DFT results

formula; space group; system; functional; remark; highest-frequency Γ mode without LO–TO splitting [cm^-1]; observed
ordered HgSe₀.₈Te₀.₂; R3m; cell parameters taken from Cd₅Se₄Te; GGA-PBEsol; without LO-TO splitting; 180; -
CaHfIr2Al; I-4m2; -; SOGGA11; without LO-TO splitting; 299; -
LaBiO₂I₂; P4mm; -; rVV10; without LO-TO splitting; 423; -
BaSrCa₂O₂Se₂; P3m1; -; r²SCAN+D3(BJ); without LO-TO splitting; 560; -
TiCr₅; C2/m; -1.6% biaxial strain parallel to (010); MACE-MPA-0 (machine-learned potential); without LO-TO splitting; 301; -
GaAu2Cu9; P-3m1; -; MACE-MPA-0 (machine-learned potential); without LO-TO splitting; 211; -
CsAlSeS; Ama2; -; r²SCAN; without LO-TO splitting; 501; -
AuAgIn₃Sn; Pmm2; under 4.5 GPa pressure; GGA-PBEsol; without LO-TO splitting; 171; -
Zr₃S₄Se₂; C2/m; cell parameters taken from Sn₃S₄Se₂; rVV10; without LO-TO splitting; 299; -
Ca₂NiPtGa; Imm2; -; MACE-MPA-0 (machine-learned potential); without LO-TO splitting; 192; -
CdScAlSe₃Te; P1; -; GGA-PBEsol; without LO-TO splitting; 357; -
Pb5Au2O8; I4/mmm; on the lattice of Ba5Au2O8; MACE-MPA-0 (machine-learned potential); without LO-TO splitting; 447; -
BaMgPH; P3m1; -; PET-OMat-S (machine-learned potential); without LO-TO splitting; 908; -
BeHgCdTe₃; Imm2; -; MACE-MPA-0 (machine-learned potential); without LO-TO splitting; 450; -
FeRh₃Al₂; P4/mmm; -; r²SCAN; without LO-TO splitting; 384; -
AgCuBr₆; R3̄; -; GGA-PBEsol; without LO-TO splitting; 203; -
alpha-SnS; Pnma; under uniaxial strain of -1.5% in the [010] direction; HSE; without LO-TO splitting; 299; -
LuInSe₂; R3m; +1% biaxial strain parallel to (0001); r²SCAN; without LO-TO splitting; 166; -
V₂MoCr; Fm3̄m; -; r²SCAN; without LO-TO splitting; 306; -
Cu₂InFeSe₄; I4̄2m; -; PET-OMat-S (machine-learned potential); without LO-TO splitting; 250; -
CdZn4Se2Te3; R3m; +1% uniaxial strain along [1-100]; HSE; without LO-TO splitting; 222; -
SiO₂; P6₃22; [112̄0], [11̄00] shear strain component = +1.12%; r²SCAN; without LO-TO splitting; 1270; unstrained SiO2 (P42/mnm): highest zone-centre phonon 966.2 cm⁻¹ (Raman)
Cs₃SeO₄H; P4̄3m; -; GGA-PBEsol; without LO-TO splitting; 814; -
InBN2; P-4m2; -1.5% biaxial strain in the (110) plane; GGA-PBEsol; without LO-TO splitting; 891; -
Hf2W3; R-3m; -; GGA-PBEsol; without LO-TO splitting; 183; -
LaPdSn; P63/mmc; -; GGA-PBEsol; without LO-TO splitting; 177; -
MgZnSSe; R3m; +3% biaxial strain parallel to (101̄0); r²SCAN; without LO-TO splitting; 368; -
Ca₂Cu₂PAs; P6̄m2; -; HSE; without LO-TO splitting; 261; -
Tl3Ga3SeS2Te3; P1; -; rVV10; without LO-TO splitting; 319; -
Pt5SiP; P4/mmm; -; MACE-MPA-0 (machine-learned potential); without LO-TO splitting; 379; -
AlIn₃GeO₈; Cm; -; GGA-PBEsol; without LO-TO splitting; 752; -
Sn₅PbAs₆; Cm; -; r²SCAN+D3(BJ); without LO-TO splitting; 229; -